1. BaTiV2O8 (space group P-3m1, no. 164), (10-10)-oriented surface, 4.8 Å thick: GW (G0W0@r2SCAN) calculated smallest direct gap 2.014 eV
2. scheelite-type CaMoO4 (space group I41/a), (001) surface, 8.5 Å film: HSE06@PBE calculated band gap 5.24 eV [experiment: bulk CaMoO4 (I41/a): band gap 4.76 eV (single crystal, optical absorption edge)]
3. LiFeCl4 (space group I-4, no. 82): hybrid DFT (HSE06) largest spin moment on one atom 3.908 μB
4. In3AlAs2Sb2 (space group P3m1, no. 156), (11-20)-oriented surface, 8.8 Å thick: HISS+SOC electron affinity 3.58 eV